At the r2SCAN meta-GGA level, Al4SiGe3P4 (Cm, no. 8) (+2% biaxial strain in the (001) plane, other dimensions held) (remark: without LO-TO splitting) shows a maximum zone-center phonon frequency (no LO-TO splitting) of 419 cm-1.

At the DFT (PBEsol) level, ZrTiC2 (P4/mmm) shows a ρ_ph(300 K) in the ab plane of 20.83 μΩ·cm, a phonon-induced electrical resistivity in the c direction at 300 K of 20.57 μΩ·cm, a λ of 0.239 and a 300 K electron mean free path of 14.27 nm.

According to DFT-LDA, Li3ReO4 (I-42m) has a formation energy from the elements of -2.00 eV/atom.

At the HSE06 hybrid DFT level, BaMg2O3 (Immm) (at 4 GPa) shows a calculated band gap E_g of 4.74 eV.

At the r2SCAN meta-GGA level, NbMo2SiC4 (P3m1, no. 156) (remark: without LO-TO splitting) shows a maximum zone-center phonon frequency (no LO-TO splitting) of 727 cm-1.

According to HISS, intermetallic HfMnAu4 (C2/m, no. 12) (+4.5% shear strain between [010] and [100]) has a calculated band gap E_g of 0.00 eV.

According to r2SCAN meta-GGA, the calcium lead gallium oxide Ca3PbGa4O10 (P1, no. 1) has a formation energy from the elements of -2.37 eV/atom.

According to HISS, InGaBSb3 (Cc, no. 9) has a calculated band gap E_g of 1.09 eV.

According to DFT (PBEsol), CuAu-I-type IrMn (+2.25% uniaxial strain along [001]) has an atomic volume of 12.8 Å³ per atom. As measured, unstrained IrMn (P4/mmm) has a volume of 13.53 Å³/atom (diffraction).

According to HSE06 hybrid DFT, the sodium scandium oxide NaScO2 (I41/amd, no. 141) has a calculated band gap E_g of 5.29 eV.

At the r2SCAN+rVV10 level, Al4BAs5 (R3m, no. 160) shows a CBM effective mass of 0.12 m_0.

According to DD-r2SCANH, Cs5AuO2Se (P4/mmm, no. 123) has a calculated band gap E_g of 3.46 eV.

According to r2SCAN meta-GGA, intermetallic MnCo3 (R-3m, no. 166) (on the lattice of RuCo3) has a min. optical phonon freq. at Γ (imag. as negative) of 88.69 cm-1.

At the DFT (PBEsol) level, CsRbH4N2 (Pm, no. 6) shows a formation energy from the elements of -0.38 eV/atom.

At the MS-B86bl level, the nickel tungsten fluoride NiWF6 (R-3, no. 148) (remark: doubtful: it includes the strain energy of another functional's geometry) shows a formation energy from the elements of -1.86 eV/atom.

At the DFT-LDA level, hcp Ni (P63/mmc) shows an atomic volume of 10.0 Å³ per atom. Experiment gives Ni (Fm-3m) a volume of 10.94 Å³/atom (293 K, diffraction).